| crystal | symmetry | functional | result | measured |
|---|---|---|---|---|
| strontium aluminum ruthenium oxide (Sr2AlRuO6) | R-3m, No. 166 | r2SCAN | D_calc 5.51 g/cm^3 | - |
| Ta-Nb-Mo compound Ta3Nb4Mo | P4/mmm, No. 123 | r2SCAN | calculated electronic band gap E_g with SOC included 0.00 eV | - |
| lanthanum nickel silicide (LaNi2Si) | P6_3/mmc, No. 194 | r2SCAN | CIE 1976 lightness 76; CIELAB red-green coordinate a* 3; color parameter b* 4; C* (CIELAB color) 5 | - |
| In-Sn compound In6Sn | R-3, No. 148 | r2SCAN | D_calc 7.12 g/cm^3 | - |
| Cu-Zn-Ga compound Cu5ZnGa2 | I4/mmm, No. 139 | r2SCAN | Im ε_inter at ħω = 0.5 eV 64; Im ε_inter at ħω = 0.75 eV 30; Im ε_inter at ħω = 1 eV 15; Im ε_inter at ħω = 1.25 eV 12; Im ε_inter at ħω = 1.5 eV 11; Im ε_inter at ħω = 2 eV 17 | - |
| La-Ir-Pt-Ga compound La3IrPt2Ga3 | P-62m, No. 189 | r2SCAN | ρλ product along the least favorable axis 23.3 ×10⁻¹⁶ Ω m² | - |
| Cr-Fe-Pt compound CrFe4Pt | F-43m, No. 216 | r2SCAN | n(Cr 3d) per atom summed over filled states 4.9; centre of gravity of the occupied Cr 3d states with respect to the Fermi energy -2.41 eV; n(Fe 3d) per atom summed over filled states 6.7; centre of gravity of the occupied Fe 3d states with respect to the Fermi energy -2.75 eV; n(Pt 5d) per atom summed over filled states 9.0; centre of gravity of the occupied Pt 5d states with respect to the Fermi energy -3.75 eV | - |
| Mn-Fe-Al compound MnFeAl2 | P4/mmm, No. 123 | r2SCAN | position of the reflectivity dip 440 nm; reflectance at the dip 46 % | - |
| sodium titanium tin fluoride (Na2TiSnF8) | Cmmm, No. 65 | r2SCAN | nearest-neighbour Ti–F distance 1.87 Å; nearest-neighbour Sn–F distance 2.19 Å; nearest-neighbour Na–F distance 2.25 Å | - |
| C2 N1 Ti8 | C2/m, No. 12 | r2SCAN | CIE 1976 lightness 76; CIELAB red-green coordinate a* -1; color parameter b* 4; C* (CIELAB color) 4 | - |
| Y-Ru-Ga compound Y2Ru3Ga | P6_3/mmc, No. 194 | r2SCAN | Im ε_inter at ħω = 3 eV 17; Im ε_inter at ħω = 5 eV 7.0 | - |
| Br12 Pr7 Si1 | R-3, No. 148 | r2SCAN+rVV10 | silicon electric field gradient (V_zz) 0.54 ×10²¹ V/m²; asymmetry parameter of the electric field gradient at Si 0.00 | - |
| Cl4 Cs2 F2 Hf1 | C2/m, No. 12 | r2SCAN+rVV10 | mean atomic volume 27.0 Å³/atom | - |
| C5H16Cl2MgO9P2 | P-1, No. 2 | r2SCAN+rVV10 | m_e* (DOS) 12 m_e; effective conduction band density of states (300 K) 1e+21 cm^-3; gap to the next-higher conduction band 0.00 eV; effective hole mass 22 m_e; hole density-of-states effective mass 11 m_e; effective density of states at the valence band edge at 300 K 9.5e+20 cm^-3 | - |
| As2 Fe1 K1 O7 | P-1, No. 2 | HSE06 | maximum absolute local magnetic moment on Fe (atomic-sphere integration) 4.11 Bohr magnetons | - |
| strontium nickel phosphide (SrNi2P2) | I4/mmm, No. 139 | r2SCAN | CIE 1976 lightness 70; CIELAB red-green coordinate a* 8; color parameter b* 14; C* (CIELAB color) 16 | - |
| YMgGa | P-62m | r2SCAN | n(Y 4d) per atom summed over filled states 2.1; centre of gravity of the occupied Y 4d states with respect to the Fermi energy -1.94 eV; n(Ga 4s) per atom summed over filled states 1.3; centre of gravity of the occupied Ga 4s states with respect to the Fermi energy -6.54 eV; n(Ga 4p) per atom summed over filled states 3.1; centre of gravity of the occupied Ga 4p states with respect to the Fermi energy -1.98 eV | - |
| B2 Co2 N3 Sc3 | I4/mmm, No. 139 | r2SCAN | real part of the relative permittivity at 633 nm 6.7; imaginary permittivity ε″ at 633 nm 9.7 | - |
| Fe2VSn | Fm-3m | r2SCAN | volume-normalized absorption cross section of a small nanosphere in water (400–700 nm) 13 μm²/μm³; volume-normalized absorption cross section of a small nanosphere in water (700–1350 nm) 4.6 μm²/μm³ | - |
| calcium lanthanum vanadium oxide (CaLa2VO6) | P2_1/c, No. 14 | r2SCAN+U | mean atomic volume 13.4 Å³/atom | - |
| yttrium gold aluminum silicide (Y2AuAl6Si4) | R-3m, No. 166 | r2SCAN | n(Y 4d) per atom summed over filled states 2.1; centre of gravity of the occupied Y 4d states with respect to the Fermi energy -3.01 eV; n(Au 5d) per atom summed over filled states 9.5; centre of gravity of the occupied Au 5d states with respect to the Fermi energy -6.91 eV; n(Al 3p) per atom summed over filled states 2.0; centre of gravity of the occupied Al 3p states with respect to the Fermi energy -4.72 eV | - |
| La-Sc-Au compound LaSc2Au3 | P4/mmm, No. 123 | r2SCAN | position of the reflectivity dip 610 nm; reflectance at the dip 46 % | - |
| cesium plutonium fluoride (CsPu2F6) | C2/m, No. 12 | r2SCAN | nearest-neighbour Pu–F distance 2.36 Å; nearest-neighbour Cs–F distance 3.02 Å | - |
| PrAsS | Pnma | r2SCAN | n(Pr 5d) per atom summed over filled states 1.9; n(As 4s) per atom summed over filled states 1.7; centre of gravity of the occupied As 4s states with respect to the Fermi energy -10.61 eV; n(As 4p) per atom summed over filled states 3.4; centre of gravity of the occupied As 4p states with respect to the Fermi energy -2.86 eV; n(S 3p) per atom summed over filled states 4.7 | - |
| barium lanthanum titanium oxide (BaLa2Ti3O10) | Cmcm, No. 63 | HSE06 | calculated E_g^dir 3.65 eV; calculated electronic band gap E_g with SOC included 3.61 eV | BaLa2Ti3O10 (C222): band gap 3.33 eV (powder, diffuse reflectance) |
| BaMo2F8 | Immm | r2SCAN+U | n(Ba 5p) per atom summed over filled states 6.0; band center ε_5p − E_VBM of occupied Ba states -11.08 eV; n(Mo 4d) per atom summed over filled states 3.8; band center ε_4d − E_VBM of occupied Mo states -2.41 eV; n(F 2p) per atom summed over filled states 5.6; band center ε_2p − E_VBM of occupied F states -4.23 eV | - |
| Cl6 I1 Nb3 Te1 | P3m1, No. 156 | r2SCAN+rVV10 | electron effective mass 3.10 m_e | - |
| Mg-Ag-Al compound MgAg3Al3 | R-3, No. 148 | r2SCAN | magnesium electric field gradient (V_zz) 2.40 ×10²¹ V/m²; asymmetry parameter of the electric field gradient at Mg 0.00; absolute value of eQV_zz/h at the magnesium nucleus 11.6 MHz; highest pure quadrupole resonance frequency of magnesium 3.47 MHz; silver electric field gradient (V_zz) 5.91 ×10²¹ V/m²; asymmetry parameter of the electric field gradient at Ag 0.55 | - |
| Ce3 Ni1 S7 Si1 | P6_3, No. 173 | r2SCAN | N(E_F) 0.39 per eV per atom | - |
| In1 P2 Pd7 Sb2 | I4/mmm, No. 139 | r2SCAN | DOS(E_F) (with SOC) 0.32 per eV per atom | - |
| Ti-Co-In compound Ti4Co5In | P4/mmm, No. 123 | r2SCAN | n(Ti 3d) per atom summed over filled states 2.9; centre of gravity of the occupied Ti 3d states with respect to the Fermi energy -2.34 eV; n(Co 3d) per atom summed over filled states 7.8; centre of gravity of the occupied Co 3d states with respect to the Fermi energy -2.44 eV; n(In 5s) per atom summed over filled states 1.1; centre of gravity of the occupied In 5s states with respect to the Fermi energy -6.60 eV | - |
| I2 Mg1 N2 | C2/m, No. 12 | r2SCAN+rVV10 shifted to the HSE06 gap | principal refractive index at 589 nm (axis inclined 22° to c) 1.83; refractive index along the b axis at 589 nm 1.89; 589 nm refractive index along an indicatrix axis inclined at 14° to a 1.93 | - |